How well do first-principles methods describe gamma-GeSe?

Highest zone-center phonon (calculated without LO-TO splitting). Calculations give 240.3 cm⁻¹ with rVV10, 258.8 cm⁻¹ with r²SCAN+rVV10 and 259.2 cm⁻¹ with DFT (LDA). Measurements give 269 cm⁻¹ (gamma, hexagonal layered, Raman spectroscopy).